Calculated properties

* HgCdC4N4S4 (space group I-4): DFT (r2SCAN) min. optical phonon freq. at Γ (imag. as negative) 28.89 cm⁻¹, ε_∞ (isotropic average) 3.424, directionally averaged long-wavelength refractive index 1.850, extraordinary minus ordinary refractive index -0.208 [experimental value: refractive index 1.9543 (single crystal, at 706.5 nm, in the basal plane, 293 K)]
* trigonal Ga₃AlAs₂Bi₂ (space group P3m1, No. 156): AK13 calculated E_gap 0.00 eV
* trigonal PtRh₂Cu₃ (space group P3m1, No. 156): vdW-DF-C09 (remark: doubtful: it includes the strain energy of another functional's geometry) formation energy per atom 0.05 eV atom⁻¹
* YScV2O8 (space group I-4): DFT (LDA) (remark: doubtful) directional harmonic mean hole mass ⟨1/m_h*⟩⁻¹ 1.815 m0
* rock-salt MgS (space group Fm3̄m, No. 225): DFT (r2SCAN) mean atomic volume 17.5 Å3/atom [experimental value: volume 17.61 Å³/atom (diffraction)]
* tetragonal InTiSc₂O (space group P4/mmm, No. 123): hybrid DFT (HSE06) density of electronic states g(E) within roughly 0.2 eV on either side of the Fermi level 0.466 states/eV per atom, spin polarisation near the Fermi level -6.61 %, Voigt–Reuss–Hill shear modulus 62.38 GPa, VRH-averaged elastic modulus E 156.3 GPa, C11 186.1 GPa, C12 37.14 GPa
* tetragonal Bi₂Sr₂RbK (space group P4mm, No. 99): hybrid DFT (HSE06) highest Gamma-point phonon wavenumber of the calculated cell 145.5 cm⁻¹, mixing enthalpy with respect to P4/nmm RbSrBi and P4/nmm KSrBi 1.134 meV per atom
* rhombohedral SnZn₂Ba (space group R3̄m, No. 166): SevenNet-0 (machine-learned potential) min. optical phonon freq. at Γ (imag. as negative) 49.35 cm⁻¹
* trigonal Mo₃TiSe₂Te₆ (space group P3m1, No. 156), -1% [11̄00] uniaxial strain: hybrid DFT (HSE06) calculated E_gap 0.00 eV
* Li2HgGeS2Se2 (space group C2): DFT (r2SCAN) min. optical phonon freq. at Γ (imag. as negative) 45.33 cm⁻¹
* trigonal MoW₃Se₂Te₆ (space group P3m1, No. 156), uniaxially strained by +2.4% along [11̄00], zero transverse strain: optB88-vdW calculated E_gap 0.21 eV
* triclinic ZnC₄H₄Se₃S (space group P1, No. 1): DFT (r2SCAN) formation energy per atom -0.01 eV atom⁻¹
* trigonal AsSeCl (space group P3m1, No. 156): rVV10 (remark: without LO-TO splitting) ω_max(Γ) 261 cm⁻¹
* tetragonal Al₃GaIn₄Sb₈ (space group P4̄m2, No. 115): PET-OMat-S (machine-learned potential) mean atomic volume 33.2 Å3/atom
* monoclinic CsCl₂ (space group C2/m, No. 12): PBE0 calculated E_gap 4.87 eV
* monoclinic Ga₂Te₂S₃ (space group C2/m, No. 12): DFT (LDA) highest Gamma-point phonon wavenumber of the calculated cell 332.3 cm⁻¹
* orthorhombic CuPt₂W (space group Pmmm, No. 47): PET-OMat-S (machine-learned potential) formation energy per atom -0.21 eV atom⁻¹
* tetragonal ZnFeMn₂ (space group P4/mmm, No. 123): WC (remark: doubtful: it includes the strain energy of another functional's geometry) formation energy per atom 0.11 eV atom⁻¹
* monoclinic ZnHg₃Se₃Te (space group Pm, No. 6): DFT (r2SCAN) mean distance d_avg of the 4 nearest atoms from the Hg site 2.707 Å
* trigonal MnScAgCl₆ (space group P312, No. 149): r²SCAN+rVV10 directional harmonic mean hole mass ⟨1/m_h*⟩⁻¹ 1.157 m0, highest spin magnetic moment among all atomic sites 4.540 Bohr magnetons
* PtSn2 (space group Pnnm): hybrid DFT (HSE06) mean atomic volume 23.2 Å3/atom [experimental value: PtSn2 (Fm-3m): volume 22.25 Å³/atom (diffraction)]
* PdPtGeSi (space group Pmc21): DFT (PBEsol) min. optical phonon freq. at Γ (imag. as negative) 69.60 cm⁻¹, EPC constant λ 0.330, electron mean free path at 300 K 9.273 nm
* hexagonal Zn₃Pd₂Sc₃ (space group P6̄2m, No. 189): hybrid DFT (HSE06) formation energy per atom -0.67 eV atom⁻¹
* YInO3 (space group R3c): hybrid DFT (HSE06) mean atomic volume 13.5 Å3/atom [experimental value: YInO3 (P63cm): volume 13.86 Å³/atom (diffraction)]